optB88-vdW//r2SCAN+rVV10 run on amorphous Ta2O5 with 4.7 OH per nm², reaction Hf(NMe2)4 → HfC8H24N4(H2)* (in which the surface's O-H bond parts, with what it took from the surface in brackets; Hf(NMe2)4 = tetrakis(dimethylamido)hafnium) at a full inhibitor layer of bis(dimethylamino)dimethylsilane (bound by SiMe2(NMe2)2 + H* → SiC4H12N* + C2H7N; 3.1 per nm²), less one molecule per cell,, 1.27 nm² cell (remark: not checked against measurements; one patch of a glass that a learned potential made; the slab has a lower form) finished: E(adsorbed products) − E(separated reactants) = -1.92 eV
rev-vdW-DF2 run on dissociation of adsorbed SiCl3CH3 into adsorbed SiCl2CH3 and an adsorbed Cl atom on Ni-terminated δ-Ni2Si(100) (axes b < a < c) (remark: this method missed its lab check) finished: forward activation barrier from the adsorbed reactant = 0.53 eV, transition-state energy relative to the gas-phase reactant = -0.52 eV
r2SCAN+rVV10//rev-vdW-DF2 run on dissociation of adsorbed CH2C into CHC* and H* on Si-terminated NbSi2(10-12) (remark: not checked against measurements) finished: reaction energy E_rxn, non-interacting separate adsorbates = -0.25 eV
rev-vdW-DF2 run on cyclo[CH(SiI)CHCHCHCH] ring on Si-terminated WSi2(112) (tetragonal phase) (remark: this method missed its lab check) finished: formation energy referenced to gas-phase HI, SiH4, CH4 and H2 = 3.12 eV
LC-ωPBE-D3(BJ)/SMD//B3LYP-D4 run on Si etch reaction in which OH⁻(aq) accompanied by N(CH3)4⁺(aq) cleaves the Si-Si bond of the model cluster Si(SiH3)F2-SiH3, associative route in 1 M pre-associated etchant with 3 extra explicit solvent waters (remark: this method missed its lab check; the change with temperature is unreliable) finished: per-bond log10 TST rate (rate in s⁻¹) for 1 M preassociated etchant at T = 80 °C = 4.6
r2SCAN on r2SCAN+rVV10 geometries run on 2H-MoSe2 (P63/mmc) with Ta on 3.12% of the Mo sites (5.0×10²⁰ cm⁻³), bulk layered crystal, periodic array of neutral dopants, at the undoped r2SCAN+rVV10 lattice, no spin-orbit coupling (remark: not checked against measurements) finished: relative band velocity at EF (doped/undoped, with the dopant-array band-folding correction) = 0.96, retained spectral weight (unfolded band, Fermi surface) = 77 %, relative Ta weight in the band's Fermi-surface states = 5.1 %, projected weight of the undoped band on the atom to be replaced, at the Fermi surface = 2.2 %
r2SCAN+rVV10 run on Al-substituted polar orthorhombic HfO2 with Al on 6.25% of cation sites and 1.56% of the O sites vacant to compensate it, one Hf30Al2O63 quasi-random supercell as a single-domain (001) film, equibiaxial strain of 0%, Voigt axes set with 1 on the long axis and 3 on the polarization vector counted from the fluorite structure (remark: not checked against measurements) finished: stiffness coefficient C11 = 339 GPa, stiffness coefficient C22 = 399 GPa, stiffness coefficient C33 = 408 GPa, stiffness coefficient C23 = 133 GPa, stiffness coefficient C13 = 99 GPa, stiffness coefficient C12 = 131 GPa
rev-vdW-DF2 on r2SCAN+rVV10 geometries run on phosphosilicate glass (PSG) with P:Si = 1:8 (Si32P4O74 model), reaction Si-O + HBr → Si-Br + H-O of one molecule with one Si-O bond, lowest located in a site search for this bond type (remark: the same calculation in r2SCAN+rVV10 missed its lab check on reaction energies; the glass is a bond-switching model) finished: E(product) − E(empty glass) − E(free molecule) = -0.09 eV
ωB97M-V//r2SCAN+rVV10 run on Hf(NEt2)4 adsorbed on α-cristobalite SiO2(101) with 4.9 single silanols per nm², coverage 0.61 × 10¹⁴ cm⁻², molecular state (remark: the same calculation in r2SCAN+rVV10 missed its lab check; at best metastable, as a reacted form is lower in r2SCAN+rVV10) finished: energy of adsorption, negative when adsorption is favorable = -1.24 eV
r2SCAN ΔSCF on r2SCAN+rVV10 geometries run on OH/4H-SiC(0001) (1 OH on every top-layer Si), surface O atom (bonded to H and Si, and to Hf of the adsorbate; donating an H bond to O; level with the adsorbate-free surface's top heavy atom; one of 3 alike) beside intact adsorbed HfBr4, coverage = 1.02/nm2 (remark: its lab check passed, but had no case like this; an idealized termination) finished: O 1s core-level binding energy (CLBE, from the surface's pre-adsorption vacuum level, aligned to one measured peak) = 537.30 eV
ωB97M-V//ωB97X-D3(BJ) run on gaseous GeF3(OMe2), name: (dimethyl ether)trifluorogermanium (remark: not checked against measurements) finished: EA (adiabatic, anion made up of loosely associated fragments) = 3.65 eV
transition-state theory on optB88-vdW//r2SCAN+rVV10 run on clean (111) surface of copper, reaction [C5H4N]* + Ru(tmm)(CO)3 → [C5H4N]Ru(tmm)(CO)2* + CO (Ru(tmm)(CO)3 = tricarbonyl(trimethylenemethane)ruthenium) at a full inhibitor layer of pyridine (bound by pyridine → C5H4N* + ½ H2; 4.7 per nm²), less one molecule per cell,, A = 1.48 nm², P = 10 Pa (remark: not checked against measurements; from a constrained structure, not a true saddle; with estimated vibrations) finished: log10 of the first-order rate constant for reaction of the adsorbed species, in s⁻¹, at 250 °C = -16.8
PBE0-D3(BJ)//ωB97X-D3(BJ) run on gas-phase dissociative electron attachment e⁻ + GeMe3(CH2Ph) → GeMe3 + CH2Ph⁻ (remark: not checked against measurements) finished: thermochemical threshold at 0 K = 2.05 eV
r2SCAN ΔSCF on HSE06 geometries run on Si0.5Ge0.5(001)/SiO2 heterostructure with the Si0.5Ge0.5 epitaxially strained to Si, O atom (bonded to 2 Si at 1.59 to 1.64 Å with an angle of 155°; 2.7 Å from the defect's centre; 0.3 Å into the amorphous SiO2 from the interface) at an O vacancy with added N (charge -1; 0.1 Å into the Si0.5Ge0.5 from the interface) in a stack (remark: atoms' shifts narrowly missed their lab check; one small model of the interface; the alloy is an ordered stand-in; includes a wider rearrangement of the stack; atoms move off their sites) finished: O 1s chemical shift from the average binding energy in the bulk-like region of the amorphous SiO2 in the absence of the defect = -1.63 eV
ωB97M-V//ωB97X-D3(BJ) run on SnI2⁻ formation by electron attachment to gas-phase SnFI2 with loss of a neutral fluorine atom (remark: not checked against measurements) finished: thermochemical threshold at 0 K = 1.24 eV
PBE0-D3(BJ)//ωB97X-D3(BJ) run on gaseous ZrCp⁺, triplet, cation of: (cyclopentadienyl)zirconium (remark: the singlet is spin-contaminated, so the true gap is probably about twice this) finished: electronic energy difference (singlet minus triplet) = 0.16 eV
HSE06 run on nitrogen in place of oxygen plus added hydrogen close to where amorphous Al2O3 meets the (001) surface of bixbyite-phase In2O3, in bixbyite In2O3, 0.1 Å from interface 1 (remark: one site in one model; includes a wider rearrangement of the stack; the passivant doesn't stay bonded at the defect; not checked against measurements) finished: energy required to remove the H atom to a free neutral atom at fixed defect charge +3 = 3.69 eV, energy required to remove the H atom to a free neutral atom at fixed defect charge +2 = 3.73 eV, energy required to remove the H atom to a free neutral atom at fixed defect charge +1 = 4.22 eV, binding energy EB of H (free-atom reference, εF = E_VBM of cubic bixbyite In2O3, positive for exothermic binding) = 4.85 eV
rev-vdW-DF2 run on one nitrogen atom replacing a host atom 4.0 Å beneath the (0001) face of ferromagnetic cobalt, N shifts off the site during geometry optimization finished: height of N relative to the top atomic plane of the clean surface = -4.86 Å, N offset from the lattice site = 1.62 Å, nearest-neighbor N–Co distance = 1.81 Å, Bader effective charge of N = -0.96 e, change in the slab's magnetic moment = -3.2 μB, maximum atomic displacement d_max in the host = 0.11 Å
HSE06 (relaxed in HSE06) run on a-In-Ga-Zn-O (In:Ga:Zn = 1:4:1) containing an O_i defect, at a site where it rests at charge 0 as a peroxide ion, with O bonded to Ga at 1.89 Å, In at 2.11 Å, and O bonded to Ga at 1.94 Å, Zn at 2.10 Å, Fermi level at the conduction band minimum, against ½O2 (remark: a learned potential made the glass; not checked against measurements, and a related check on crystals missed; one site in one model) finished: ΔEf (charge 0) = 1.08 eV, ΔEf (charge -1) = -0.14 eV, ΔEf (charge -2) = -1.61 eV
PBEsol (partly with r2SCAN force constants) + T-matrix and Boltzmann transport run on wurtzite zinc oxide (P63mc, hexagonal), Ga_Zn defect, q = +1, defect density 1×10²⁰ cm⁻³, without phonon-carrier scattering, orientational average (remark: the same calculation in r2SCAN missed its lab check on dopants that give free carriers; the defect's scattering is probably a little low) finished: lattice thermal conductivity κL at 300 K including only the force-constant perturbation of the defect = 42.5 W m⁻¹ K⁻¹
rev-vdW-DF2 with HSE06 band edges run on rock-salt magnesium oxide, Cl_O defect, chemical potentials referenced to the elemental phases (remark: not checked against measurements) finished: E_form (EF at midgap) = 4.56 eV, equilibrium charge state for a mid-gap Fermi level = 1 e
transition-state theory on optB88-vdW//r2SCAN+rVV10 run on amorphous Al2O3 film surface with an areal OH density of 7.2/nm², trimethylgallium adsorbed on a full inhibitor layer of (dimethylamino)trimethylsilane (bound by SiMe3(NMe2) + H* → SiC3H9* + C2H7N; 2.7 per nm²), A = 1.11 nm², P = 10 Pa (remark: not checked against measurements; one patch of a glass that a learned potential made; the slab has a lower form; with estimated vibrations) finished: log10 of the equilibrium fractional coverage of the molecular (non-dissociated) precursor state at 250 °C, ignoring its reactions = -5.5
r2SCAN run on ScRuGe (P-62m, hexagonal) finished: cell length a = 6.959 Å, unit cell dimension c = 3.455 Å [measured: a = 6.948 Å (Guinier powder X-ray diffraction)]
scalar-relativistic LDA run on isolated neutral B–O atom pair, lowest-lying state found, central collision (b = 0), energy in the centre-of-mass frame (remark: not checked against measurements) finished: turning-point distance for a collision energy of 1 eV = 0.863 Å, turning-point distance for a collision energy of 3 eV = 0.844 Å, turning-point distance for a collision energy of 10 eV = 0.790 Å, turning-point distance for a collision energy of 30 eV = 0.694 Å, turning-point distance for a collision energy of 100 eV = 0.535 Å, turning-point distance for a collision energy of 300 eV = 0.3477 Å